DFT results

PBEsol gives HgCu2GeSe2Te2 (Fmm2, #42) (-0.8% biaxial strain parallel to (010)) a lowest optical phonon at the zone centre (negative if imaginary) of 30.52 cm⁻¹. r2SCAN predicts that AlB2-type HfB2 has a volume of 9.9 Å³ per atom. In experiments on it, the volume is 9.90 Å³/atom (diffraction). PBEsol+DMFT gives MoZrSnSe6 (R3) a largest lasting moment of a d shell in the paramagnet of 0.497 μB and a largest instantaneous moment of a d shell of 1.922 μB. OFR2 predicts that ZrCuGe2 (P4/nmm) has a formation energy of -0.51 eV per atom.